C8H7CuO2S (Pc): theory against experiment

Volume. Calculations give 9.87 Å³/atom with r²SCAN+rVV10. In the lab it is 10.53 Å³/atom (293 K, diffraction).